| Formula | Symmetry | Case | experimental value | Functional | Remark | Result |
|---|---|---|---|---|---|---|
| trigonal strontium tin silicide SrSn2Si2 | P-3m1 | - | - | PET-OMAD-S (machine-learned potential) | - | C44 37.69 GPa; νH 0.254; speed of sound (longitudinal, polycrystalline) 4.038 km/s; transverse acoustic velocity vT in polycrystalline form 2.318 km/s; Debye temperature (elastic) 260.1 K |
| tetragonal ordered Sc0.5In0.5N | P-4m2 | - | - | PET-OMat-S (machine-learned potential) | - | lowest zone-center optical phonon frequency (negative if imaginary) 156.4 cm-1; average κL at 300 K 55.98 W/(m·K); lattice thermal conductivity κ⊥ (normal to c) at 300 K 64.44 W/(m·K); c-axis κ_lat at 300 K 39.05 W/(m·K); mean κ_lat of the monoisotopic crystal at T = 300 K 56.25 W/(m·K) |
| zincblende ZnS | F-43m | external pressure of 3 GPa | ZnS (β, F-43m) at ambient pressure: band gap 3.54 eV (300 K) | B3LYP | - | theoretical electronic band gap 3.8 eV |
| wulfenite (PbMoO4) | - | - | - | DFT (PBEsol) | - | theoretical electronic band gap 2.5 eV |
| rocksalt NbC | - | biaxially strained by +0.8% in the (111) plane | - | DFT (PBEsol) | - | ρ0λ within the basal plane 7.222 10⁻¹⁶ Ω m²; ρ0 × λ (∥ c) 7.001 10⁻¹⁶ Ω m²; elastic strain energy 2.642 meV per atom; average in-plane stress (σxx + σyy)/2 (tensile > 0) 4.718 GPa |
| LuVS4 | I41/amd | - | - | DFT (PBEsol) | - | mean atomic volume 22 Å³ per atom |
| Heusler TiCu2Al | - | external pressure of 16 GPa | - | PET-OMAD-S (machine-learned potential) | without LO-TO splitting | top zone-centre optical mode 338 cm-1 |
| rhombohedral MgHgSeTe | R3m | - | - | PET-OMAD-S (machine-learned potential) | - | mean atomic volume 30 Å³ per atom |
| tetragonal sodium magnesium arsenide NaMgAs | P4/nmm | biaxially strained by -1% in the (001) plane | - | PET-OMat-S (machine-learned potential) | - | elastic strain energy 1.009 meV per atom; average in-plane stress (σxx + σyy)/2 (tensile > 0) -0.704 GPa |
| hexagonal Hf-Ta-Cu compound HfTaCu2 | P-6m2 | fixed TiTaCu2 cell | - | LDA (VWN) | - | average DOS within approximately ±0.2 eV of the Fermi level 0.703 states/eV per atom; mean Fermi speed 3.332 10⁵ m/s |
| Si | - | external pressure of 4 GPa | Si (Fd-3m) at ambient pressure: volume 20.02 Å³/atom (diffraction) | PET-OMAD-S (machine-learned potential) | - | mean atomic volume 19 Å³ per atom |
| cubic Mg-Ag-Au compound Mg4AgAu3 | Im-3m | - | - | PET-OMAD-S (machine-learned potential) | - | G_VRH 31.36 GPa; polycrystalline Young's modulus (Hill) 83.34 GPa; frequency of the highest optical mode at Γ in the computed cell 262.5 cm-1; alloy formation enthalpy from the Pm-3m parent compounds MgAg and MgAu -5.859 meV per atom; νH 0.329; speed of sound (longitudinal, polycrystalline) 3.587 km/s |
| fluorite-type TiH2 | - | biaxially strained by +2% in the (001) plane | - | DFT (r2SCAN) | - | average DOS within approximately ±0.2 eV of the Fermi level 0.377 states/eV per atom; direction-averaged Drude plasma frequency 3.186 eV; ħω_p,ab 3.136 eV; ħω_p,c 3.283 eV; direction-averaged ρλ 15.38 10⁻¹⁶ Ω m²; ρ0λ within the basal plane 15.94 10⁻¹⁶ Ω m² |
| LuPd2Sn | Fm-3m | - | - | DFT (PBEsol) | - | average DOS within approximately ±0.2 eV of the Fermi level 0.443 states/eV per atom; mean Fermi speed 5.783 10⁵ m/s; G_VRH 31.85 GPa; polycrystalline Young's modulus (Hill) 88.49 GPa; C11 155.5 GPa; C12 121.5 GPa |
| hexagonal nickel selenide NiSe | P6_3/mmc | fixed NiS cell | - | vdW-DF2 | - | average DOS within approximately ±0.2 eV of the Fermi level 0.634 states/eV per atom; mean Fermi speed 3.709 10⁵ m/s; highest spin moment of any atom 0.000 μB |
| tetragonal tantalum arsenide TaAs2 | I4/mmm | - | - | DFT (r2SCAN) | doubtful: it includes the strain energy of another functional's geometry | formation energy -0.2 eV per atom |
| B3 BeSe | - | - | - | DFT (PBEsol) | - | G_VRH 53.79 GPa; polycrystalline Young's modulus (Hill) 131.8 GPa; C11 131.6 GPa; C12 54.28 GPa; C44 67.12 GPa |
| Mo | - | +4.5% [001]/[110] shear strain | Mo (Im-3m): product of resistivity and mean free path 7.7 10⁻¹⁶ Ω m² (film, 295 K, by Fuchs' model, Fuchs-Sondheimer fit of resistivity against thickness); unstrained Mo (Im-3m): plasma energy 7.46 eV (by Drude fit to optical constants) | WC | - | average DOS within approximately ±0.2 eV of the Fermi level 0.627 states/eV per atom; mean Fermi speed 7.916 10⁵ m/s; direction-averaged Drude plasma frequency 8.735 eV; direction-averaged ρλ 5.944 10⁻¹⁶ Ω m²; shear stress τ 5.020 GPa |
| trigonal scandium gallium aluminum nitride ScGaAlN3 | P3m1 | - | - | MACE-MPA-0 (machine-learned potential) | - | G_VRH 113.2 GPa; polycrystalline Young's modulus (Hill) 290.9 GPa; C11 428.3 GPa; C12 150.1 GPa; C13 100.7 GPa; C33 466.8 GPa |
| cubic ordered CsI0.75Cl0.25 | Im-3m | - | - | DFT (PBEsol) | - | theoretical electronic band gap 4.0 eV |
| omega-Ti | - | ε = +1% along [1-100], all other strain components zero | - | PET-OMAD-S (machine-learned potential) | - | elastic strain energy 0.959 meV per atom; uniaxial normal stress (compression negative) 1.877 GPa |
| LiCu2Ge | Fm-3m | - | - | PET-OMAD-S (machine-learned potential) | - | G_VRH 37.24 GPa; polycrystalline Young's modulus (Hill) 99.20 GPa; C11 111.4 GPa; C12 91.84 GPa; C44 82.95 GPa; νH 0.332 |
| rhombohedral silver indium selenide AgInSe2 | R-3m | - | - | DFT (PBEsol) | - | average DOS within approximately ±0.2 eV of the Fermi level 0.339 states/eV per atom; mean Fermi speed 4.726 10⁵ m/s; G_VRH 19.47 GPa; polycrystalline Young's modulus (Hill) 53.73 GPa; C11 112.9 GPa; C12 55.76 GPa |
| NaCl-type BaTe | - | ε_[110] = -0.75%, uniaxial | - | WC | - | reciprocal of the direction-averaged inverse hole effective mass 0.369 mₑ |